Computed values

compound & space group & system & functional & remark & result & experiment \\
\hline
GeSi2N4 & Pm & Sb_Ge (site 1 of 2), 1 in every 4 substituted & PBE & - & a-axis lattice constant 7.926 angstrom; lattice parameter b 3.010 angstrom; unit-cell edge length c 7.920 angstrom; mean dopant–neighbour distance over the 4 closest atoms 2.044 angstrom; volumetric strain based on volume per atom 3.846 % & - \\
Zn5Se3Te2 & Imm2 & - & PBEsol & - & electron band mass 0.08 m_e & - \\
Cd2Zn3S3Te2 & R3m & - & r2SCAN & - & calculated energy gap between occupied and unoccupied states 0.067 eV & - \\
NaAlAsI & Fmmm & (110) facet, 5.9 Å thick film & PET-OMAD-S (machine-learned potential) & - & surface energy per unit area 0.27 J/m² & - \\
BiSb3S2Te4 & Cm & (010) facet, 8.3 Å thick film & HSE03 & - & E_vac − E_CBM 3.95 eV & - \\
Na3AlGeSe & Ima2 & (010) facet, 20.6 Å thick film & PBEsol & - & surface energy per unit area 0.27 J/m² & - \\
Al2B2As3Sb & Cm & - & PBEsol & - & volume per atom 19.0 Å³ per atom & - \\
Pt2CdSn & P-6m2 & (11-20) facet, 6.2 Å thick film & r2SCAN & doubtful & mean density of states in a window of roughly ±0.2 eV centred on E_F 0.388 states/eV per atom & - \\
BiSbTe3 & - & V_Bi⁰ in a sheet, 20 atoms per supercell & r2SCAN+rVV10 & doubtful: the cell, or its vacuum, may be too small for this result & work function 4.69 eV & - \\
HfZr2N3 & I4/mmm & (110) facet, 6.9 Å thick film & PBE & - & work function 2.21 eV & - \\
Fe2CoMn & P4/mmm & (110) surface, 3.9 Å film & PBEsol & - & mean NN distance 2.352 angstrom; separation of the film's two opposite outermost atomic planes 2.045 angstrom; minimum atomic pair distance r_min 2.320 angstrom & - \\
AlRu & R-3m & - & r2SCAN & - & volume per atom 13.3 Å³ per atom & AlRu (Pm-3m): volume 13.39 Å³/atom (diffraction) \\
EuCo2As2 & I4/mmm & - & SevenNet-0 (machine-learned potential) & - & volume per atom 17.3 Å³ per atom & - \\
WMo3O12 & Pm & N_O (site 10 of 12), 8.33% N doping & PBE & - & total magnetization of the cell 1 Bohr magnetons; maximum site-projected spin moment 0.874 Bohr magnetons & - \\
cubic Laves phase SrAl2 & - & Ba_Sr, 25% Ba doping & r2SCAN & - & mean density of states in a window of roughly ±0.4 eV centred on E_F 0.483 states/eV per atom & - \\
Bi5SbTe9 & - & neutral Te vacancy (site 7 of 9) in a sheet, 30-atom cell & PBEsol & - & calculated largest gap near E_F 0.572 eV; calculated energy gap between occupied and unoccupied states 0.572 eV & - \\
4H-Ge & - & (0001) facet, 13.3-Å-thick slab passivated with hydrogen & rSCAN & - & E_vac − E_CBM 4.23 eV & - \\
W2GeSi3 & Amm2 & - & PBE & - & mean density of states in a window of roughly ±0.4 eV centred on E_F 0.174 states/eV per atom & - \\
In4As3P & P-43m & - & MACE-MPA-0 (machine-learned potential) & - & formation energy -0.24 eV atom⁻¹ & - \\
ScHf2C3 & P-3m1 & (10-10) facet, 11.3 Å thick film & PBEsol & - & surface energy per unit area 3.92 J/m² & - \\
Mg6Zn2BN & P4/mmm & V_B⁰, vs. pure elements, 40 atoms/cell & PET-OMat-S (machine-learned potential) & - & E_form -1.54 eV & - \\
AlPS4 & I-4 & (100) facet, 5.5 Å thick film & PBEsol & - & surface energy per unit area 0.04 J/m² & - \\
RuCoSi2 & P21 & (001) facet, 9.1 Å thick film & PBEsol & - & work function 4.57 eV & - \\
NiSnBr6 & R3 & freestanding sheet, 2-layer & HSEsol & - & magnetic moment per atom 0.25 Bohr magnetons per atom & - \\
PbSnO3 & Cmcm & (110) facet, 6.2 Å thick film & r2SCAN & - & mean NN distance 2.073 angstrom; separation of the film's two opposite outermost atomic planes 4.787 angstrom; minimum atomic pair distance r_min 1.955 angstrom & - \\
As2Se3 & P21/c & freestanding sheet, 2-layer & PBE+D3(BJ) & - & VBM depth below vacuum 5.07 eV & - \\
Li2AsPSe4 & P1 & - & PW91 & - & hole effective mass (harmonic mean over directions) 0.541 m_e; formation energy referenced to the Cc phases of LiAsSe2 and LiPSe2 1.081 meV per atom & - \\
HfZr5N6 & P-6m2 & - & PBE & - & a-axis lattice constant 3.185 angstrom; unit-cell edge length c 16.47 angstrom & - \\
TaNbO5 & Pm & Ta_i⁰, vs. pure elements, 28 atoms/cell & PBE & doubtful: it includes the strain energy of another functional's geometry & E_form 1.81 eV & - \\
Al4AsP3 & P-43m & - & PBEsol & doubtful & ⟨ε_∞⟩ 8.628; polarization-averaged long-wavelength refractive index 2.937 & - \\
Fe2O3 & R-3c & - & PET-OMat-S (machine-learned potential) & - & volume per atom 10.6 Å³ per atom & Fe2O3 (C2/c): volume 10.07 Å³/atom (293 K, diffraction) \\
ZrMoS3Te & P3m1 & Zr_Mo⁰, 24 atoms per supercell & PBE+D3(BJ) & - & average displacement of first-nearest-neighbor atoms away from the defect site 0.086 angstrom; greatest distance moved by any host atom 0.092 angstrom & - \\